DFT results

Q: What does r²SCAN0 give for LuZnGaO4 (R3m)?
A: The static dielectric constant ε0 is 11.4.

Q: What does r2SCAN give for TiGeO4 (I4_1md, #109)?
A: The static dielectric constant ε0 is 134.8.

Task: estimate the r²SCAN+U result for pyrochlore Y2Ge2O7.
Answer: static dielectric constant ε0 16.7

Q: What does r2SCAN give for ZnAl2O4 spinel (Fd-3m)?
A: The static dielectric constant ε0 is 8.6.
When ZnAl2O4 (Fd-3m) is measured, the static permittivity is 8.5 (spinel, ceramic, microwave frequency).

Q: What does r²SCAN+rVV10 give for Cd5OS4 (I-4m2, #119)?
A: The static dielectric constant ε0 is 9.7.

Q: What does r²SCAN+U, with HSE06's ε∞ give for NiAlTeO6 (Pc, #7)?
A: The static dielectric constant ε0 is 11.0.

Task: estimate the r²SCAN0 result for cubic double perovskite Sr2AlNbO6.
Answer: static dielectric constant ε0 24.0
Measurements on Sr2AlNbO6 (Fm-3m) find a static permittivity of 31 (ceramic, microwave frequency).

Task: estimate the r²SCAN0 result for Ba3Ga4O9 (P-1, #2).
Answer: static dielectric constant ε0 9.6

Task: estimate the r²SCAN+U, with HSE06's ε∞ result for MgFeO(BO3) (Pnma).
Answer: static dielectric constant ε0 11.8

Q: What does r²SCANh give for Ba5Nb4O15 (P-3m1, #164)?
A: The static dielectric constant ε0 is 71.1.
Experimentally, it has a static permittivity of 40 (ceramic, at microwave frequencies).

Task: estimate the r2SCAN result for ZrAuIn (F-43m, #216).
Answer: static dielectric constant ε0 23.6

Q: What does HSE06 give for hexagonal perovskite Ba5Ta4O15?
A: The static dielectric constant ε0 is 43.0.
Experimentally, it has a static permittivity of 28 (powder, microwave resonator).